Calculated properties

Within r²SCAN-L, pyrite-type SiN2 is found to have an average volume per atom of 7.3 Å3/atom.

Pb2Hg4Se3S3 (P1) (+3% biaxial strain in the (001) plane) was studied in DFT (r2SCAN), where its lowest zone-center optical phonon frequency (negative if imaginary) equals 15.08 1/cm, its relative permittivity ε_r (electronic contribution, averaged over directions) equals 8.163 and its mean long-wavelength refractive index equals 2.857.

Within DFT (r2SCAN), Pb6SnTe7 (R-3m, no. 166) is found to have an E_f of -0.47 eV/atom.

YLuV2Se8 (I-4) (-0.75% biaxial strain in the (001) plane) was studied in DFT (r2SCAN), where its average volume per atom equals 24.6 Å3/atom.

MgPbGeO4 (Pmc21, no. 26) (at the lattice parameters of CdPbGeO4) was studied in r²SCAN+rVV10 (remark: doubtful: the gap is so narrow that the bands may be crossed or inverted), where its calculated band-gap energy equals 0.08 eV.

Within LDA+U, FePbF6 (R-3) (on the lattice of FeSnF6) is found to have a near-Fermi-level density of states (DOS, window half-width ≈ 0.2 eV) of 0.233 states/eV per atom, a spin polarisation near the Fermi level of -46.04 % and a largest on-site spin moment of 4.214 μB.

H3S2 (P1, no. 1) (at 1.5 GPa) was studied in r²SCAN+D3(BJ), where its lowest zone-center optical phonon frequency (negative if imaginary) equals 67.71 1/cm.

LiSrP (P-6m2, no. 187) ((11-20) biaxial strain, ε = +2.4%) was studied in sX-LDA, where its lowest zone-center optical phonon frequency (negative if imaginary) equals 123.0 1/cm.

Within r²SCAN+SOC, Y3Au2 (Cmmm, no. 65) is found to have a calculated band-gap energy of 0.00 eV.

beta-Ga2Se3 (Cc) (-0.8% biaxial strain in the (001) plane) was studied in DFT-PBEsol, where its average volume per atom equals 24.0 Å3/atom. In experiments on unstrained Ga2Se3 (Cc), the volume is 24.56 Å³/atom (diffraction).

Pb2MgSnSe4 (P2/m, no. 10) (+0.75% [010] uniaxial strain) was studied in hybrid DFT (HSE06), where its calculated E_g (direct) equals 0.233 eV.

Hf4Ta2Nb2SiGe3 (C2, no. 5) was studied in PET-OMat-S (machine-learned potential), where its average volume per atom equals 18.3 Å3/atom.